| Compound | Space group | Case | Functional | Remark | Result | experimental value |
|---|---|---|---|---|---|---|
| monoclinic PdTi₂ZrSi₄ | Pm, No. 6 | - | DFT-PBEsol | - | electronic density of states near the Fermi level (within about 0.4 eV) 0.611 states/eV per atom | - |
| hexagonal YGe₂ | P6/mmm, No. 191 | - | DFT-r2SCAN | - | mass per unit volume 6.032 g/cm3; mean nearest-neighbour (NN) spacing 2.742 Å; lattice constant a 4.362 Å; lattice constant c 3.912 Å; avg. distance from Y to its 12 NNs 3.189 Å | a = 3.935, c = 4.139 Å (AlB2 type) |
| monoclinic MoWTiHfSi₄ | Pm, No. 6 | 2/2 superlattice | DFT-PBE | - | cell volume per atom 16 A^3/atom | - |
| zirconium disulfide (ZrS₂) | - | sheet | PBE+D3(BJ) | - | VBM depth below vacuum 6.4 eV | - |
| MgCu2-type Pt₂Sr | - | - | DFT-r2SCAN | - | ΔHf -0.9 eV atom⁻¹ | - |
| zinc-blende indium antimonide | - | - | PET-OMat-S (machine-learned potential) | - | GH 16.38 GPa; aggregate Young's modulus Y (VRH) 42.90 GPa; C11 50.09 GPa; C12 31.17 GPa; C44 23.66 GPa; Poisson's ratio (Hill) 0.309 | shear modulus = 22.1 GPa (isotropic average of measured elastic constants), Young's modulus = 61.9 GPa (zincblende, isotropic polycrystal average), C11 = 67.2 GPa (single crystal, 298 K, adiabatic), C12 = 36.7 GPa (ZnS type, single crystal, adiabatic), C44 = 30.2 GPa (cubic ZnS structure), Poisson's ratio = 0.27 (sphalerite) |
| LuLaGeI₂ | - | sheet | PBE+D3(BJ) | - | lattice constant a 4.275 Å; mean nearest-neighbour (NN) spacing 3.027 Å; thickness between the outermost atoms 7.233 Å | - |
| zinc-blende aluminum phosphide | F-43m, No. 216 | - | DFT-PBE | - | cell volume per atom 21 A^3/atom | - |
| orthorhombic Ta₂TiHfN₄ | Pmm2, No. 25 | 1/1 superlattice | DFT-PBE | - | mass per unit volume 12.48 g/cm3; mean nearest-neighbour (NN) spacing 2.196 Å; lattice constant a 3.011 Å; b 5.475 Å; lattice constant c 5.202 Å; avg. distance from Hf to its 6 NNs 2.232 Å | - |
| hexagonal Cd₂SSe | P6₃mc, No. 186 | - | DFT-PBEsol | - | ΔHf -0.6 eV atom⁻¹ | - |
| molybdenum diselenide (MoSe₂) | - | sheet, two monolayers in the same orientation, selenium above selenium | HSE06@PBE | - | calculated band gap 1.9 eV | - |
| tetragonal Al₂GaIn₃As₆ | P-4m2, No. 115 | - | DFT-PBEsol | - | orientationally averaged effective hole mass (harmonic average) 0.070 m₀ | - |
| C15 V₂Zr | - | - | DFT-PBEsol | - | cell volume per atom 16 A^3/atom | volume = 17.15 Å³/atom (diffraction) |
| trigonal Zn₂HgCdS₄ | P3m1, No. 156 | 1/1 superlattice | DFT-PBEsol | - | effective mass of electrons 0.11 m₀ | - |
| monoclinic Zn₂SeS | Cm, No. 8 | - | DFT-r2SCAN | - | avg. distance from Se to its 4 NNs 2.435 Å | - |
| hexagonal ZrHf | P-6m2, No. 187 | 3/3 superlattice | PET-OMAD-S (machine-learned potential) | - | cell volume per atom 22 A^3/atom | - |
| GaInSeTe | - | sheet, 2L, θ = 180°, Se atop Te | PBE0@PBE | doubtful | electron affinity χ 3.9 eV | - |
| trigonal Pb₂SiGeC₄ | P3m1, No. 156 | 2/2 superlattice | PET-OMat-S (machine-learned potential) | - | cell volume per atom 15 A^3/atom | - |
| hexagonal AgCd | P-6m2, No. 187 | 1/1 superlattice | DFT-PBE | - | cell volume per atom 20 A^3/atom | AgCd (Pm-3m): volume = 18.46 Å³/atom (diffraction) |
| Ga4PAsBiSb | Cm | 1 + 1 superlattice | DFT-r2SCAN | - | mass per unit volume 5.762 g/cm3; mean nearest-neighbour (NN) spacing 2.475 Å; lattice constant a 13.89 Å; b 4.169 Å; lattice constant c 7.231 Å; lattice parameter β (conventional cell) 99.97 ° | - |
| monoclinic Hg₂CdZnS₄ | Pm, No. 6 | 1/1 superlattice | PW91 | - | orientationally averaged effective hole mass (harmonic average) 0.174 m₀ | - |
| La2MnCoSiGe | Pmm2 | 1 + 1 superlattice | BLYP | - | maximum site-projected spin moment 0.767 μB | - |
| Hf3Zr3AlSn | R-3 | 2 + 2 superlattice | DFT-r2SCAN | - | mass per unit volume 9.254 g/cm3; mean nearest-neighbour (NN) spacing 2.831 Å; lattice constant a 7.854 Å; lattice constant c 19.25 Å; avg. distance from Zr to its 14 NNs 3.232 Å; avg. distance from Hf to its 14 NNs 3.223 Å | - |
| tetragonal Al₂Co₄TiTa | P4/mmm, No. 123 | 1/1 superlattice | PET-OMat-S (machine-learned potential) | - | cell volume per atom 13 A^3/atom | - |
| tetragonal Pb₂GeSi | P-4m2, No. 115 | - | SevenNet-0 (machine-learned potential) | - | C44 8.71 GPa; maximum zone-centre vibrational frequency of the computational cell 244.1 1/cm | - |
| tetragonal PbGeSn₂S₂Se₂ | P4/mmm, No. 123 | 3/3 superlattice | PET-OMat-S (machine-learned potential) | - | ΔHf -0.4 eV atom⁻¹ | - |
| Cs2LiBi | Cmcm | - | DFT-PBE | - | effective mass of electrons 0.14 m₀ | - |
| L12 PtNi₃ | Pm-3m, No. 221 | - | revPBE | doubtful: it includes the strain energy of another functional's geometry | ΔHf -0.1 eV atom⁻¹ | - |
| Fe4MnPtPd2 | Pmmm | 2 + 2 superlattice | revPBE | - | net magnetic moment μ 1.9 μB per atom | - |
| trigonal GaIn₂Sb₃ | P3m1, No. 156 | - | revPBE | - | electronic density of states near the Fermi level (within about 0.4 eV) 0.045 states/eV per atom | - |
| orthorhombic Zr₃HfC₂N₂ | Cmmm, No. 65 | 1/1 superlattice | rSCAN | doubtful: it includes the strain energy of another functional's geometry | ΔHf -1.6 eV atom⁻¹ | - |
| Co2AgPd | P-6m2 | 1 + 1 superlattice | DFT-PBE | - | ΔHf 0.3 eV atom⁻¹ | - |